Calculated properties

(010)-oriented Ba$_{3}$In$_{2}$As$_{4}$ surface in #12, 8.8 Å thick layer by HSE06 -> mean distance to the nearest neighbour 2.787 Å, distance between the film's outermost nuclei 7.169 Å, shortest distance between two atoms 2.521 Å
Co$_{5}$PdNi$_{6}$ in #65 by r2SCAN -> volume 11 Å³ per atom
(11$\bar{2}$0)-oriented In$_{3}$Al$_{2}$P$_{3}$Sb$_{2}$ surface in #160, 6.3 Å thick layer by HSEsol -> electron affinity 4.6 eV
Mn$_{2}$AlB$_{2}$ MAB phase by r2SCAN -> lattice constant a 2.868 Å, lattice constant b 11.05 Å, lattice constant c 2.813 Å [measured: a = 2.922, b = 11.072, c = 2.897 Å (powder XRD, on the paper's own axes)]
Fe5Rh in C2/m, (100) surface, 12.9 Å film by r2SCAN+rVV10 (remark: doubtful: it includes the strain energy of another functional's geometry) -> surface energy 2.8 J/m²
NbSe$_{2}$IBr in #2, 2D form, 4-layer stack by HSE06+D3(BJ) (remark: doubtful) -> hole mass (harmonic mean over directions) 1.964 m_e
(100)-oriented Ti$_{6}$CoCu surface in #139, 4.2 Å thick layer by LDA (remark: doubtful: it includes the strain energy of another functional's geometry) -> surface energy 2.1 J/m²
NbRuAu in #63, neutral Vac$_{Nb}$, cell size N$_{atoms}$ = 36 by PBEsol -> density of states within about 0.4 eV of the Fermi level 0.563 states/eV per atom
Mg$_{4}$Hf$_{4}$CuAg$_{3}$Zn$_{4}$ in #215 by PBEsol -> energy of formation -0.1 eV per atom
SrV$_{3}$O$_{7}$ in #59, Cl$_{O}$ (2-fold site), substituted fraction x = 1/28 by r2SCAN -> substitution energy 2.3 eV
Ta$_{2}$W$_{4}$CN$_{5}$ in #156 by vdW-DF2 -> density of states within about 0.4 eV of the Fermi level 0.386 states/eV per atom
NiAsO4 in I41md, (100) surface, 9.3 Å film by HISS (remark: doubtful: it includes the strain energy of another functional's geometry) -> surface energy 0.7 J/m²
Nb$_{2}$Ge in #140 by TM -> density of states within about 0.4 eV of the Fermi level 0.717 states/eV per atom
VCrB$_{2}$ in #38, neutral Va$_{B}$ (site 2 of 2), 28-atom cell, chemical potentials of the pure elements by PBEsol -> defect formation energy 2.2 eV
MoSeTe in #58 by r2SCAN+D3(BJ) -> volume 23 Å³ per atom
CdZn$_{2}$O$_{3}$ in #9 by r2SCAN+D4 -> energy of formation -1.5 eV per atom
Ga$_{4}$Al$_{4}$As$_{6}$BiSb in #6 by r2SCAN -> volume 25 Å³ per atom
BaAg$_{2}$InSe$_{4}$ in #121, neutral Vac$_{In}$, 32-atom cell, chemical potentials of the pure elements by mBEEF (remark: doubtful: it includes the strain energy of another functional's geometry) -> defect formation energy 3.8 eV
(001)-oriented Mg$_{2}$PdSn$_{2}$ surface in #141, 4.9 Å thick layer by N12 (remark: doubtful) -> work function 3.7 eV
(100)-oriented SnHg$_{3}$S$_{4}$ surface in #121, 12.0 Å thick layer by HSE06 -> calculated band gap 1.3 eV
(110)-oriented SrNiSi surface in #198, 8.8 Å thick layer by r2SCAN -> calculated band gap 0.0 eV
KAgSe in P4/nmm by vdW-DF2 -> bulk modulus 26 GPa
(110)-oriented Fr$_{4}$HfTe$_{4}$ surface in #121, 10.9 Å thick layer by MS0 -> electron affinity 1.6 eV
(11$\bar{2}$0)-oriented AuIn$_{2}$Sn$_{2}$Sb surface in #166, 8.1 Å thick layer by r2SCAN+SOC (remark: doubtful: it includes the strain energy of another functional's geometry) -> surface energy 0.4 J/m²
Mn2FeB2 in P4/mbm, (101) surface, 6.4 Å film by HISS (remark: doubtful) -> work function 4.1 eV
BaAu$_{8}$Cu$_{4}$ in #12 by PBEsol (remark: doubtful) -> density of states within about 0.4 eV of the Fermi level 0.259 states/eV per atom
MgZrSb in I4/mmm, (001) surface, 22.1 Å film by LDA (VWN) (remark: doubtful: it includes the strain energy of another functional's geometry) -> surface energy 0.7 J/m²
Sr$_{2}$Zn$_{3}$InAl$_{4}$ in #115, neutral In$_{Al}$ (site 2 of 3), cell size N$_{atoms}$ = 30 by r2SCAN+D3(BJ) -> density of states within about 0.4 eV of the Fermi level 0.297 states/eV per atom
NbSe$_{2}$Cl$_{2}$ in #2, 2D form, 1 layer thick by TASK -> electron affinity 3.8 eV
FeNi$_{4}$, (100) slab, approx. thickness: 7 Å, orientation: {211} (parent cubic basis), substitution: Pt for outermost Ni by LDA -> density of states within about 0.2 eV of the Fermi level 1.418 states/eV per atom, spin polarisation near the Fermi level -52.19 %, largest spin moment on one atom 2.665 μB
Ge$_{5}$Sb$_{3}$ in #221 by PBEsol (remark: doubtful) -> density of states within about 0.4 eV of the Fermi level 0.487 states/eV per atom
SrRh$_{2}$P$_{2}$ in #154, neutral Vac$_{Sr}$, cell size N$_{atoms}$ = 30 by HSE06 -> calculated gap between filled and empty levels 0.000 eV